DFT results

compound, space group, theory, ΔEf [eV atom⁻¹], measured
K₂Hg(CN)₄, "Fd-3m, no. 227", DFT-PBEsol, 0.08, formation enthalpy -32.2 kJ/mol
AlI₃, "P2₁/c, no. 14", BEEF-vdW, -0.69, "formation enthalpy -313.8 kJ/mol (298.15 K, evaluated thermochemical table)"